ordered In₀.₅Ga₀.₅P (space group P3m1, #156) / PBEsol / V/N 22.7 Å3/atom
ScCd₂SbO₆ (space group Fm3̄m, #225) / PBE / V/N 13.0 Å3/atom
MgLa₂TiO₆ (space group P2₁/c, #14), under an applied pressure of 6 GPa / PBE / V/N 12.0 Å3/atom; vs observed: MgLa2TiO6 (P21/c) at ambient pressure: volume = 12.10 Å³/atom (diffraction)
Ga2TeSe (space group P-6m2), +1% uniaxial strain along [11-20] / PBE+D3(BJ) / V/N 27.4 Å3/atom